First-principles data

compound	symmetry	case	functional	remark	result	measured
ordered Sc₀.₁₂₅In₀.₇₅Al₀.₁₂₅N	#12	V_N⁰ center (site 3 of 4), supercell of 32 atoms	HSE06	-	computed widest band gap in the vicinity of the Fermi level 1.242 eV; computed electronic gap between occupied and empty levels 0.000 eV	-
orthorhombic iron disilicide	-	-	optPBE-vdW	-	computed widest band gap in the vicinity of the Fermi level 0.699 eV; computed electronic gap between occupied and empty levels 0.699 eV	band gap 0.87 eV (β, pseudo-direct, approximate)
Al2TiO5	Cmc21	-	r2SCAN+D3(BJ)-ATM	-	computed widest band gap in the vicinity of the Fermi level 3.736 eV; computed electronic gap between occupied and empty levels 3.736 eV	-
Hf4SnS7Se3	P3m1	Zr substituting for Hf (site 3 of 4), 1 in 12	HSE06+D3(BJ)	-	computed widest band gap in the vicinity of the Fermi level 1.127 eV; computed electronic gap between occupied and empty levels 1.127 eV	-
La₂Zr₂GeO₉	#12	-	r2SCAN+rVV10	-	computed widest band gap in the vicinity of the Fermi level 4.364 eV; computed electronic gap between occupied and empty levels 4.364 eV	-
sodium ferrite (NaFeO₂)	#7	Cl_O center (site 2 of 2), substituted fraction x = 1/16	r2SCAN+rVV10	doubtful	computed widest band gap in the vicinity of the Fermi level 1.294 eV	-
germanium diiodide (GeI₂)	#166	Iᵢ⁰ center, supercell of 36 atoms	HSE06	-	computed widest band gap in the vicinity of the Fermi level 1.076 eV; computed electronic gap between occupied and empty levels 0.666 eV; net spin magnetization integrated over the cell 1 μ_B; maximum atom-resolved spin moment 0.455 μ_B	undoped GeI2 (P-3m1): band gap 2.59 eV (optical measurement)
Sc₅AgS₈	#119	Se_S center (next to 4 Sc), substituted fraction x = 1/16	DD-PBE0	-	computed widest band gap in the vicinity of the Fermi level 2.437 eV; computed electronic gap between occupied and empty levels 2.437 eV	-
orpiment (arsenic trisulfide)	-	-	HSE06+D3(BJ)	-	computed widest band gap in the vicinity of the Fermi level 2.730 eV; computed electronic gap between occupied and empty levels 2.730 eV	band gap 2.5 eV (monoclinic)
RbMgIrCl₆	#149	Fᵢ⁰ center, supercell of 27 atoms	optPBE-vdW	-	computed widest band gap in the vicinity of the Fermi level 2.009 eV; computed electronic gap between occupied and empty levels 0.000 eV	-
Na₄MgSi₂Se₆	#5	Sb_Si center, substituted fraction x = 1/4	PBEsol	-	computed widest band gap in the vicinity of the Fermi level 1.076 eV; computed electronic gap between occupied and empty levels 0.000 eV	undoped Na4MgSi2Se6 (C2): band gap 2.85 eV (UV-vis-NIR diffuse reflectance)
Sr4SSe3	P2/c	-	evGW0@r2SCAN	-	computed widest band gap in the vicinity of the Fermi level 3.713 eV; computed electronic gap between occupied and empty levels 3.713 eV	-
Hf5SSe9	P3m1	neutral O interstitial, 45-atom cell	PBEsol	-	computed widest band gap in the vicinity of the Fermi level 0.217 eV; computed electronic gap between occupied and empty levels 0.217 eV	-
Sc₂PbZrO₆	#146	V_Zr⁰ center, supercell of 70 atoms	r2SCAN+rVV10	doubtful	computed widest band gap in the vicinity of the Fermi level 2.026 eV	-
post-perovskite sodium zinc fluoride	-	V_Na⁰ center, supercell of 30 atoms	AM05+U	doubtful	computed widest band gap in the vicinity of the Fermi level 5.501 eV	-
Rb₂CrF₅	#123	V_Cr⁰ center, supercell of 32 atoms	r2SCAN+rVV10	doubtful: the moment doesn't fit the electron count, so bands are partly filled on this k-mesh	computed widest band gap in the vicinity of the Fermi level 1.344 eV; computed electronic gap between occupied and empty levels 0.000 eV	-
RaSr₃S₄	#65	Y_Sr center (site 2 of 2), doped with 8.33% yttrium	LDA+SOC	-	computed widest band gap in the vicinity of the Fermi level 1.838 eV; computed electronic gap between occupied and empty levels 0.000 eV	-
α-PbO2-type germanium dioxide	-	Te_Ge center, substituted fraction x = 1/8	PBEsol	-	computed widest band gap in the vicinity of the Fermi level 1.311 eV; computed electronic gap between occupied and empty levels 1.311 eV	undoped GeO2 (rutile, P42/mnm): band gap 4.68 eV
LaTl₂BiSe₄	#10	-	HSEsol	-	computed widest band gap in the vicinity of the Fermi level 0.988 eV; computed electronic gap between occupied and empty levels 0.988 eV	-
Li₂HgBr₄	#111	Sb_Hg center, substituted fraction x = 1/4	PBEsol	-	computed widest band gap in the vicinity of the Fermi level 2.198 eV; computed electronic gap between occupied and empty levels 0.000 eV	-
wurtz-kesterite Li₂ZnGeSe₄	-	Cd_Li center (site 1 of 2), substituted fraction x = 1/8	HSE06	-	computed widest band gap in the vicinity of the Fermi level 2.449 eV; computed electronic gap between occupied and empty levels 0.000 eV	undoped Li2ZnGeSe4 (Pc): band gap 2.5 eV (powder, diffuse reflectance)
MgHfN₂	#141	-	AM05	-	computed widest band gap in the vicinity of the Fermi level 0.670 eV; computed electronic gap between occupied and empty levels 0.670 eV	-
BaTiV2O8	C2/m	As substituting for O (site 1 of 3), 1 in 32	LDA+U	-	computed widest band gap in the vicinity of the Fermi level 0.944 eV; computed electronic gap between occupied and empty levels 0.020 eV	-
magnesium cyanamide (MgCN₂)	#166	Pb_Mg center, doped with 12.5% lead	r²SCAN	-	computed widest band gap in the vicinity of the Fermi level 3.269 eV; computed electronic gap between occupied and empty levels 3.269 eV	-
KNa2SbCl6	R3	neutral Cl vacancy (4-fold site), 30-atom cell	DSH	doubtful	computed widest band gap in the vicinity of the Fermi level 3.474 eV	-
Rb₂HfClBr₅	#107	-	TM	-	computed widest band gap in the vicinity of the Fermi level 3.317 eV; computed electronic gap between occupied and empty levels 3.317 eV	-
wurtzite indium phosphide	#186	Al_In center, substituted fraction x = 1/24	PBEsol	-	computed widest band gap in the vicinity of the Fermi level 0.729 eV; computed electronic gap between occupied and empty levels 0.729 eV	InP (P63mc): band gap 1.42 eV (nanostructure, 300 K, photoluminescence)
24R-silicon carbide	-	Cu_Si center (site 5 of 8), doped with 3.12% copper	HSE12s	doubtful: the run may have ended in a false, metastable or unconverged electronic or spin state	computed widest band gap in the vicinity of the Fermi level 1.249 eV; computed electronic gap between occupied and empty levels 0.000 eV; net spin magnetization integrated over the cell 0.500 μ_B; maximum atom-resolved spin moment 0.141 μ_B	undoped SiC (24R, R3m): band gap 2.73 eV (8 K, exciton energy gap)
ScAl₂N₃	#8	Fᵢ⁰ center, supercell of 36 atoms	LDA	-	computed widest band gap in the vicinity of the Fermi level 2.970 eV; computed electronic gap between occupied and empty levels 0.262 eV	-
MgCd5S2Te4	P1	neutral Te vacancy (site 2 of 4), 24-atom cell	optB86b-vdW	-	computed widest band gap in the vicinity of the Fermi level 0.874 eV; computed electronic gap between occupied and empty levels 0.874 eV	-
BaLaAuTe3	Cmcm, No. 63	neutral antisite Te on the Au sublattice, simulation box of 36 atoms	PBEsol	-	computed widest band gap in the vicinity of the Fermi level 0.807 eV; computed electronic gap between occupied and empty levels 0.000 eV	-
Na2In2GeSe6	Cc	-	LDA	-	computed widest band gap in the vicinity of the Fermi level 1.270 eV; computed electronic gap between occupied and empty levels 1.270 eV	band gap 2.47 eV (monoclinic)